First-principles data

BaZnO2 (P3121), (10-10) surface
functional: r2SCAN+rVV10
surface energy: 1.1 J/m2

potassium hexafluoroplatinate(IV) (K2PtF6) (Fm-3m)
functional: r2SCAN+rVV10
volume: 15 Å³/atom
lab value: K2PtF6 (P-3m1): volume = 14.81 Å³/atom (diffraction)

LiGaSnO4 (P4_122)
functional: G0W0@r2SCAN
calculated band gap by G0W0: 4.89 eV

C15 NaPt2(1 0 0) surface
functional: r2SCAN+rVV10
surface energy: 1.7 J/m2

NiCu3Zn (Cmmm)
functional: r2SCAN meta-GGA
volume: 12 Å³/atom

trisodium phosphate (Na3PO4) (R3c)
functional: diffusion Monte Carlo on cohesion (with LDA's fixed nodes)
cohesive energy by diffusion Monte Carlo: 4.61 eV per atom
lab value: Na3PO4 (P-421c): cohesive energy = 3550.7 kJ/mol (enthalpy of atomisation at 298.15 K)

LaRu3B2 (P6/mmm)
functional: DFT (PBE)
density: 9.35 g/cm³
energy above competing phases: 30 meV/atom
cohesive energy: 6.56 eV/atom
states at Fermi level: 0.65 per eV per atom

Mo2Ga2C (P63/mmc)
functional: r2SCAN meta-GGA
volume: 14 Å³/atom